[OFR2] Hf2RhHg3 [P4mm]: reflectance at 589 nm = 51.95 %, refractive index at 589 nm = 3.438, extinction coefficient at 589 nm = 2.988, refractive index at 193 nm = 1.138, extinction coefficient at 193 nm = 1.964
[DFT (LDA)] C4Si2TiW [P3m1], P3m1 order with 40% unlike pairs (remark: doubtful: it includes the strain energy of another functional's geometry): energy relative to the P3m1 order with 20% unlike pairs = 59.40 meV/atom
[GFN1-xTB (tight binding)] Ir7Sn [Fm-3m]: shear modulus (Hill average) = 131.1 GPa, Young's modulus (Hill average) = 329.9 GPa, elastic constant C11 = 368.4 GPa, elastic constant C12 = 157.2 GPa, elastic constant C44 = 151.5 GPa, Poisson's ratio (Hill average) = 0.258
[DFT-HSE06] BrCl5Cs2Sn [I4mm]: calculated band gap = 3.76 eV
[DFT (LDA)] Al3Ga5Se7Te [P3m1], -0.75% biaxial strain in the (0001) plane: hole mass (harmonic mean over directions) = 0.261 m_e
[DFT-HSE06] B2F2O3Sn [P31m]: volume = 10.8 Å³/atom
[DFT (LDA)] RhNi7 [Fm-3m]: formation energy = 0.04 eV/atom
[MACE-MPA-0 (machine-learned potential)] PtPdSi2 [P21/m], -1% biaxial strain in the (100) plane: volume = 14.8 Å³/atom
[GW (G₀W₀@r²SCAN)] As2OPb4 [I4mm], on the lattice of Ba4As2O: calculated band gap = 0.34 eV
[DFT-PBEsol] CsScS2 [P63/mmc], at 0.5 GPa: volume = 24.6 Å³/atom
[DFT (LDA)] AsSbSc2 [Fd-3m] (remark: doubtful: it includes the strain energy of another functional's geometry): energy relative to the P4/mmm order = -50.83 meV/atom
[r²SCAN+D3(BJ)] C10H7F2N3O [P-1], at 1 GPa (remark: doubtful): hole mass (harmonic mean over directions) = 1.996 m_e
[PET-MAD-S 1.6+D3(BJ) (machine-learned potential)] C20H18N4 [P-1]: lowest optical phonon at the zone centre (negative if imaginary) = 64.06 cm⁻¹
[DFT-HSE06] perovskite CdCsF3 (remark: doubtful): hole mass (harmonic mean over directions) = 1.076 m_e
[HSE06+D3(BJ)] 2H-TaTe2: volume = 24.7 Å³/atom; vs experiment: TaTe2 (C2/m): volume 26.32 Å³/atom (diffraction)
[PET-OMat-S (machine-learned potential)] Ni6AlGaSi4 [P6/mmm] (remark: without LO-TO splitting): highest zone-center phonon frequency = 452 cm-1
[r²SCAN+D4] Au2Lu [P6/mmm], +2.4% uniaxial strain along [0001]: volume = 20.6 Å³/atom
[DFT-r2SCAN] Ba2Se3Sr2Te [Pmmm], +1% biaxial strain in the (001) plane: hole mass (harmonic mean over directions) = 0.513 m_e, energy relative to the unstrained cell = 1.579 meV/atom, mean in-plane stress, positive in tension = 0.738 GPa
[DFT-HSE06] BeCd2Se2Te [P3m1], on the lattice of BeZn2Se2Te: calculated smallest direct gap = 2.387 eV, hole mass (harmonic mean over directions) = 0.305 m_e
[revTPSS] B4CrLa [Cmmm] (remark: doubtful: it includes the strain energy of another functional's geometry): formation energy = -0.49 eV/atom
[DFT-PBEsol] W5Al2C3 [R-3m]: density of states within about 0.2 eV of the Fermi level = 0.643 states/eV per atom
[HSE06+D3] AuCl3 [P21/c], at 1.5 GPa: calculated band gap = 2.45 eV
[DFT-HSE06] HgP4Sc4Te [R3m]: calculated band gap = 0.00 eV
[DFT-r2SCAN] Ni4Sc3Zn2 [C2/m]: density of states within about 0.2 eV of the Fermi level = 0.539 states/eV per atom, shear modulus (Hill average) = 41.77 GPa, Young's modulus (Hill average) = 111.9 GPa, Poisson's ratio (Hill average) = 0.339, longitudinal speed of sound in a polycrystal = 5.219 km/s, transverse speed of sound in a polycrystal = 2.574 km/s